DFT results

| Compound | Symmetry | System | Theory | Result | observed |
|---|---|---|---|---|---|
| KHfIO6 | P4/nmm | - | hybrid DFT (HSE06) | calculated VBM–CBM gap 3.72 eV | - |
| rubidium telluride (Rb2Te2) | P4/mbm | - | r2SCAN+rVV10 | formation enthalpy -1.02 eV per atom | - |
| Li2Al4O7 | C2/m | - | DFT (r2SCAN) | mean atomic volume 8.2 Å3/atom | - |
| tantalum beryllium boride (TaBe2B5) | P-4m2 | - | DFT (r2SCAN) | D_calc 6.87 g/cm3; cohesion energy 5.79 eV per atom; density of states at the Fermi level 0.15 per eV per atom | - |
| Gd-Mg-Ir compound GdMgIr4 | F-43m | - | DFT (r2SCAN) | total magnetic moment per atom 1.12 μ_B/atom | - |
| potassium sodium copper telluride (KNa2Cu3Te3) | P-6m2 | - | hybrid DFT (HSE06) | calculated smallest valence-to-conduction band separation at the same k-point 1.72 eV | - |
| magnesium zinc phosphide (MgZnP4) | P21/c | - | r2SCAN+rVV10 | formation enthalpy -0.39 eV per atom | - |
| sodium barium hydride (NaBaH3) | Imma | - | hybrid DFT (HSE06) | calculated VBM–CBM gap 3.42 eV | - |
| cesium iron copper arsenide (CsFeCu3As2) | Pnma | - | r2SCAN+rVV10 | mean atomic volume 19.2 Å3/atom | - |
| rubidium bismuth fluoride (RbBi2F7) | Cm | - | r2SCAN+rVV10 | mean atomic volume 17.4 Å3/atom | - |
| lithium calcium vanadium nitride (Li3CaVN3) | C2/m | start: r²SCAN | G0W0 from r2SCAN | lowest direct r2SCAN+G0W0 bandgap 0.92 eV; smallest vertical gap minus band gap by single-shot GW on r2SCAN orbitals 0.00 eV | - |
| chromium iron cobalt silicide (CrFeCoSi) | F-43m | - | DFT (r2SCAN) | largest local moment 1.75 Bohr magnetons; volume magnetization μ_0M 0.81 T; absolute value of the spin polarization at E_F 100 %; E(lowest non-FM order) − E(FM) 40 meV per magnetic atom | CrFeCoSi (alloy, Fm-3m): saturation moment per atom = 0.705 μB (saturation magnetization) |
| cadmium nickel telluride (CdNiTe) | F-43m | - | DFT (r2SCAN) | bulk modulus K 87 GPa | - |
| Mn3Cl5F | P-1 | - | r2SCAN+U+rVV10 | mean atomic volume 20.4 Å3/atom | - |
| Ti-Pd-Pt-Sn compound Ti3PdPt2Sn3 | P3m1 | - | DFT (r2SCAN) | D_calc 9.34 g/cm3; signed distance to the hull of all other phases (positive above) 0 meV atom⁻¹; cohesion energy 5.20 eV per atom | - |
| lead lanthanum selenide (PbLa2Se4) | I-42d | - | r2SCAN with spin-orbit coupling | bandgap computed using r2SCAN with SOC 1.90 eV | PbLa2Se4 (I-43d): band gap = 1.26 eV (p-type) |